## orthorhombic BaCaMg2Zn2 (space group Amm2, #38), +1% biaxial strain in the (100) plane
GGA-PBE results
lattice parameter along the a axis: 9.635 Å
lattice parameter b: 6.299 Å
unit-cell parameter c: 10.64 Å
crystal density: 3.669 g/cm^3
mean nearest-neighbour (NN) spacing: 3.070 Å
smallest first-neighbour distance of magnesium: 2.888 Å

## cubic rhenium trioxide
GGA-PBEsol results
lattice parameter along the a axis: 3.768 Å
crystal density: 7.271 g/cm^3
mean nearest-neighbour (NN) spacing: 1.884 Å
smallest first-neighbour distance of oxygen: 1.884 Å
maximum first-shell bond length around oxygen: 1.884 Å
observed: a = 3.751 Å (ReO3 type), density 7.4 g/cm³

## monoclinic lead diselenite (space group P21/c, #14), -1.5% uniaxial strain along [010]
r²SCAN results
lattice parameter along the a axis: 4.589 Å
lattice parameter b: 9.389 Å
unit-cell parameter c: 12.56 Å
crystal density: 5.844 g/cm^3
mean nearest-neighbour (NN) spacing: 1.800 Å
smallest first-neighbour distance of selenium: 1.670 Å
observed: PbSe2O5 (P21/c): a = 4.515 Å (295 K, diffraction structure determination, on the paper's own axes); unstrained PbSe2O5 (monoclinic): density 5.93 g/cm³ (X-ray diffraction)

## orthorhombic Cu2SeSO8 (space group Amm2, #38), -1% biaxial strain in the (001) plane
GGA-PBEsol results
lattice parameter along the a axis: 6.415 Å
lattice parameter b: 5.330 Å
unit-cell parameter c: 7.940 Å
crystal density: 4.478 g/cm^3
mean nearest-neighbour (NN) spacing: 1.638 Å
smallest first-neighbour distance of selenium: 1.656 Å